First-principles data

Formula; Symmetry; Case; observed; Theory; Remark; Result
Pt3AlGeSi; P21/c; -; -; r²SCAN; -; "shear modulus 72 GPa; Young's modulus 190 GPa"
melilite-type Ca2ZnGe2O7; -; -; volume 13.66 Å³/atom (diffraction); r²SCAN; -; volume 13.6 Å³ per atom
tetragonal SrSiAs2; #122; -; -; r²SCAN; -; bulk modulus 50 GPa
KBiO2; C2/c; -; -; an optimally tuned hybrid (PBE-based); -; "tuned share of exact exchange at short range 21.2 %; spread of the Wannier function that it's tuned on 1.14 Å²"
rhombohedral Mg2Pt2SnO6(OH)4; #148; -; -; HSE06; -; calculated band gap 3.87 eV
ThNi2P2; Pnma; -; -; r²SCAN; -; "density 8.62 g/cm³; energy above competing phases -56 meV/atom; cohesive energy 5.52 eV/atom; states at Fermi level 0.48 per eV per atom"
orthorhombic AcPd4Au; #65; -; -; r²SCAN; -; "density 12.08 g/cm³; energy above competing phases -21 meV/atom; cohesive energy 4.56 eV/atom; states at Fermi level 0.47 per eV per atom"
trigonal SrLaIn2As3; #156; (11-20) surface plane; -; r²SCAN; on (11−20), with the saddle 0.35 eV below the gas; barrier to splitting gaseous NH3 in r2SCAN 0.00 eV
triclinic Pb6Y2HfSn2Te13; #2; -; -; r2SCAN+rVV10; -; volume 34.5 Å³ per atom
tetragonal Li9WN5; #82; -; -; r²SCAN; -; electronic permittivity by r2SCAN 4.58
ceria (CeO2); #225; -; -; r²SCAN; -; "depth of the self-trapped hole's level 0.77 eV; hole self-trapping energy 0.09 eV"
hexagonal NaTi12B6O6N6; #189; -; -; r²SCAN; -; "density 4.37 g/cm³; cohesive energy 6.55 eV/atom; states at Fermi level 0.234 per eV per atom"